First-principles data

PET-OMat-S (machine-learned potential) run on HfZr2NbO8 [P-4m2] finished: c44 = 12.22 GPa
DFT (LDA) run on TiSi3O8 [C2/m] (remark: doubtful) finished: effective mass of electrons = 2.32 m₀
DFT (r2SCAN) run on A15 Nb3Au, -1% axial strain in the [111] direction finished: total energy per atom referenced to zero strain = 0.637 meV atom⁻¹, tension-positive uniaxial stress = -1.230 GPa
MACE-MPA-0+D3(BJ) (machine-learned potential) run on ordered Sn0.5Ge0.5O2 [P-421m] finished: average volume per atom = 10.9 Å3/atom
PET-OMat-S (machine-learned potential) run on Sr2BiTaO6 [P4/mmm] finished: average volume per atom = 15.7 Å3/atom
HSEsol run on HfTi2Se6, isolated sheet, in-plane uniaxial ε = +2.4%, ⊥ shortest lattice translation (remark: doubtful: the step to a band edge, which was taken from another method's bands, may not hold here) finished: calculated E_gap = 0.22 eV
PBE+D3(BJ) run on CrO3 (chromium(VI) oxide) [Ama2], -1.5% axial strain in the [001] direction finished: static dielectric constant κ = 6.6
DFT (LDA) run on NbW2MoSi8 [P2/m], +2.25% biaxial strain in the (010) plane, other dimensions held finished: calculated E_gap = 0.00 eV
DFT-PBEsol run on Li8HfO6 [R-3] finished: average volume per atom = 8.7 Å3/atom
PBE+U run on Cs2MnVF8 [P2/c] finished: magnetic moment per atom = 0.50 μ_B/atom
rev-vdW-DF2 run on LuZn3PAs2 [P-6m2] finished: hole conductivity effective mass (directional harmonic mean) = 0.110 m₀
optB86b-vdW run on SnMoS2Se2, isolated sheet finished: work function φ = 5.88 eV
PET-OMat-S (machine-learned potential) run on Si3C2Sn [P3m1], +2.4% biaxial strain in the (0001) plane finished: total energy per atom referenced to zero strain = 11.19 meV atom⁻¹, average in-plane stress (σxx + σyy)/2 (tensile > 0) = 4.560 GPa
MACE-MPA-0 (machine-learned potential) run on TaRuCo2 [P4/mmm] finished: formation energy from the elements = -0.21 eV per atom
PET-OMat-S (machine-learned potential) run on Cu4GaTaO8 [I-4m2] finished: G_VRH = 33.73 GPa, E_Hill = 87.42 GPa, c11 = 253.1 GPa, c12 = 103.0 GPa, c13 = 48.99 GPa, c33 = 38.46 GPa
HSE06@PBE run on LuBiAl2O6 [P4/mmm] finished: calculated E_gap = 4.01 eV
PBE+U run on K2Mn2Ge2O7 [P-31m] finished: largest local spin magnetic moment μ_spin = 4.620 μ_B
DFT (LDA) run on Ru2Co3Si10 [I4/mmm] finished: lattice parameter a = 3.723 Å, unit-cell parameter c = 28.57 Å, crystal density = 5.535 g cm⁻³, mean nearest-neighbor separation = 2.319 Å
DFT (r2SCAN) run on TaWN2 [P3m1] finished: average volume per atom = 12.5 Å3/atom
HSE06@PBE run on In2Ga3P2As3 [Cm] finished: calculated E_gap = 1.22 eV
DFT-PBE run on TiVWGe6 [P2] finished: density of states within about 0.2 eV of the Fermi energy = 0.468 states/eV per atom
MACE-MPA-0 (machine-learned potential) run on Ti2TaWN4 [P3m1], (0001) plane strained biaxially by +3%, remaining dimensions unchanged finished: total energy per atom referenced to zero strain = 39.36 meV atom⁻¹, average in-plane stress (σxx + σyy)/2 (tensile > 0) = 19.11 GPa
MACE-MPA-0 (machine-learned potential) run on AlInPSb [Pmm2] finished: softest optical mode frequency at q = 0 (negative if unstable) = 66.24 cm^-1
DFT-PBE run on ZnCNi3 [Pm-3m] finished: average volume per atom = 10.7 Å3/atom
DFT (r2SCAN) run on B2 CoFe [Pm-3m] finished: average volume per atom = 11.5 Å3/atom; vs experimental value: volume 11.66 Å³/atom (diffraction)
DFT-PBE run on MoCo2 [P63/mmc] finished: formation energy from the elements = 0.02 eV per atom
PET-OMat-S (machine-learned potential) run on SnSi5Ge6 [Pmm2] (remark: without LO-TO splitting) finished: highest phonon wavenumber at q = 0 (without LO–TO splitting) = 393 cm^-1
DFT-PBE run on Ba2ZrSnO6 [P4/mmm] finished: formation energy from the elements = -2.69 eV per atom
DFT-PBEsol run on TiSiC2 [P3m1], +1.6% (11-20) biaxial strain (remark: doubtful: the k-points may have missed a band edge, or a crossing of bands) finished: calculated E_gap = 1.10 eV
MACE-MPA-0 (machine-learned potential) run on PbZrO3 (lead zirconium oxide) [Pm-3m], with the lattice vectors of PbTiO3 finished: K0 = 301 GPa; vs experimental value: unstrained PbZrO3 (Pbam): bulk modulus 102 GPa
PBE0 run on PbTiO3 [Amm2], +1% biaxial strain in the (001) plane finished: calculated E_gap = 4.16 eV
B3LYP run on cubic potassium tin triiodide finished: calculated E_gap = 1.46 eV